compound  symmetry  method  calculated band gap [eV]  experiment
orthoenstatite-type MgGeO3  -  HSE06  5.03  optical gap 5.68 eV (polycrystal, 295 K, diffuse reflectance)
BaBiO(BO3)  Pnma  r2SCAN+rVV10  4.09  -
spinel CdSc2S4  -  TASK  1.94  band gap 2.3 eV (spinel)
Ca3ZnGe3  No. 44  r2SCAN  0.00  -